Calculated properties

Task: estimate the DFT-PBEsol result for Mo6BGe2 (P-31m).
Answer: volume 16.0 Å³/atom

Task: estimate the PET-OMAD-S (machine-learned potential) result for SnSiGe3 (C2/m).
Answer: shear modulus (Hill average) 32.43 GPa, Young's modulus (Hill average) 82.72 GPa, highest zone-centre vibration of the computed cell 435.4 cm⁻¹, energy of mixing from SnSi4 and SnGe4 in the C2/m structure 0.579 meV/atom, Poisson's ratio (Hill average) 0.275 and Vickers hardness (empirical estimate) 4.897 GPa

Q: What does HSEsol give for wurtzite cadmium selenide (P6_3mc) (under biaxial strain of +1% in the (10-10) plane)?
A: The volume is 28.2 Å³/atom.
In experiments on unstrained CdSe (P63mc), the volume is 28.05 Å³/atom (diffraction).

Q: What does DFT-HSE06 give for LuAuGe (P63mc) (+2% uniaxial strain along [1-100])?
A: The density of states within about 0.2 eV of the Fermi level is 0.095 states/eV per atom.

Task: estimate the DFT-r2SCAN result for ZnHgTe2 (P3m1) (under biaxial strain of -3% in the (11-20) plane).
Answer: computed smallest direct gap 0.397 eV

Task: estimate the optB88-vdW result for Mg4ZnCd3In4 (P-43m).
Answer: density of states within about 0.4 eV of the Fermi level 0.369 states/eV per atom

Q: What does MACE-MPA-0 (machine-learned potential) give for Ta4As5P3 (P1)?
A: The formation energy is -0.51 eV/atom.

Q: What does r2SCAN+rVV10 give for HfSnPtSe6 (R3)?
A: The hole mass (harmonic mean over directions) is 0.564 m_e.

Task: estimate the DFT-r2SCAN result for LuZr3Al8 (P3m1).
Answer: density of states within about 0.4 eV of the Fermi level 0.387 states/eV per atom

Q: What does EV93 give for Ca2AlGaNb2O10 (C2)?
A: The computed band gap is 3.32 eV.

Task: estimate the DFT-PBEsol result for Ru2CuAl3 (Amm2) (remark: without LO-TO splitting).
Answer: highest zone-center phonon 464 cm-1

Task: estimate the DFT-HSE06 result for Ti2GaAl3 (R-3m).
Answer: volume 15.6 Å³/atom

Q: What does DFT-PBEsol give for CaAlSb (I4/mmm)?
A: The formation energy is -0.51 eV/atom.

Q: What does MACE-MPA-0 (machine-learned potential) give for Ga5P3AsSb (R3m)?
A: The formation energy is -0.32 eV/atom.

Q: What does DFT-PBEsol give for LiSnNO (R3m)?
A: The hole mass (harmonic mean over directions) is 0.728 m_e, the shear modulus (Hill average) is 41.19 GPa, the Young's modulus (Hill average) is 106.4 GPa, the elastic constant C11 is 204.8 GPa and the elastic constant C12 is 74.68 GPa.

Task: estimate the r2SCAN+rVV10 result for Hf2ZrSe4Te2 (P3m1) (at 2 GPa).
Answer: change in volume -5.478 %